DFT results

Experimentally, Li2IrO3 (C2/m) has an ordered moment of 0.4 μB (for Ir, 5.9 K, neutron powder diffraction). We ran BLYP on alpha-lithium iridate (C2/m) and found that its spin magnetic moment of Ir is 0.00 μB. We ran revTPSS on cubic perovskite barium iridium trioxide and found that its spin magnetic moment of Ir is 0.00 μB. When B2 YIr is calculated with vdW-DF3-opt2, the spin magnetic moment of Ir is 0.00 μB. We ran rVV10 on Ho1 Ir1 (Pm3̄m) (remark: 4f moments left out) and found that its spin magnetic moment of Ir is 0.00 μB. When B2 LuIr is calculated with AM05, the spin magnetic moment of Ir is 0.00 μB. We ran LDA on post-perovskite calcium iridate and found that its spin magnetic moment of Ir is 0.00 μB.